tetragonal TiSiS (I4/mmm, #139)
functional: isotropic Eliashberg theory in PBEsol
superconducting transition temperature from isotropic Eliashberg theory: 0.0 K

tetragonal Pt-Cd-Ga compound Pt2CdGa (P4/mmm, #123)
functional: r²SCAN, for the best-conducting or the mean polarisation
lowest plasmon energy for the electric field along the most conductive direction or averaged over directions: 14.54 eV

cubic In-Sn compound In3Sn (Pm-3m, #221)
functional: DFT (r2SCAN)
calculated density: 7.24 g cm⁻³
cohesive energy per atom: 2.55 eV/atom
total density of states (TDOS) at EF: 0.48 per eV per atom

trigonal MgHf2N3 (magnesium hafnium nitride) (P-3m1, #164)
functional: r²SCAN+rVV10
enthalpy of formation: -1.8 eV/atom

tetragonal Li2SnSb2 (lithium tin antimonide) (I-42d, #122)
functional: DFT (r2SCAN)
calculated density: 4.31 g cm⁻³
formation energy with respect to competing phases: 55 meV atom⁻¹
cohesive energy per atom: 2.65 eV/atom

tetragonal SrZnH4 (strontium zinc hydride) (I41/a, #88)
functional: DFT (r2SCAN)
enthalpy of formation: -0.4 eV/atom

tetragonal magnesium ditantalate (MgTa2O6) (P42/mnm, #136)
functional: hybrid DFT (HSE06)
computed band gap: 4.4 eV
lab value: band gap = 4.28 eV (absorption edge in optical transmission)

monoclinic antimony telluride iodide (SbTeI) (C2/m, #12)
functional: an independent-particle absorption spectrum (r²SCAN+D4, shifted to HSE06's gap)
remark: by direct transitions alone, 0.49 eV above the indirect gap
absorption onset (α = 1 μm⁻¹): 1.72 eV

orthorhombic K2ZnTe2 (potassium zinc telluride) (Ibam, #72)
functional: r²SCAN+rVV10
static dielectric constant κ: 8

monoclinic zinc carbodiimide (ZnCN2) (C2/c, #15)
functional: r²SCAN+D4
principal component of the electric field gradient at the nitrogen nucleus: -3.64 10²¹ V/m²
nitrogen quadrupole asymmetry parameter: 0.23
position of the highest-frequency N-14 NQR line: 1.454 MHz

tetragonal Cs3Ca2Cl7 (cesium calcium chloride) (I4/mmm, #139)
functional: r²SCAN+rVV10
volume per atom: 33 Å³/atom

geikielite (magnesium titanium trioxide) (R-3, #148)
functional: DFT (r2SCAN)
ε∞ (r2SCAN): 4.38